Calculated properties

YPaIr (space group Pnma) was studied in r²SCAN, where its net spin moment equals 0.00 μ_B/atom.
SrHfSe3 (space group Cmcm) was studied in r2SCAN+rVV10, where its heat of formation equals -1.87 eV atom⁻¹.
GeV2Se5 (space group No. 12) was studied in r2SCAN+rVV10, where its theoretical density equals 5.32 g/cm3, its energy relative to competing phases equals 50 meV per atom and its atomisation energy per atom equals 4.12 eV atom⁻¹.
Within r²SCAN, FeYO3 (space group No. 161) is found to have a V/N of 11.6 Å³/atom. Experimentally, FeYO3 (Pnma) has a volume of 11.19 Å³/atom (diffraction).
Within r2SCAN+rVV10, GeV2S5 (space group No. 166) is found to have a theoretical density of 3.75 g/cm3, an energy relative to competing phases of 143 meV per atom and an atomisation energy per atom of 4.46 eV atom⁻¹.
Y3MgSn2 (space group P-31m) was studied in r²SCAN, where its theoretical density equals 5.17 g/cm3, its energy relative to competing phases equals 184 meV per atom, its atomisation energy per atom equals 4.00 eV atom⁻¹ and its Fermi-level density of states equals 0.42 per eV per atom.
Within r2SCAN+rVV10, Co3AsP (space group No. 11) is found to have a net spin moment of 0.03 μ_B/atom.
Within r²SCAN, ZnO (space group No. 65) is found to have a theoretical band-gap energy of 0.94 eV. As measured, ZnO (hexagonal (C6v)) has a band gap of 3.44 eV (single crystal, direct).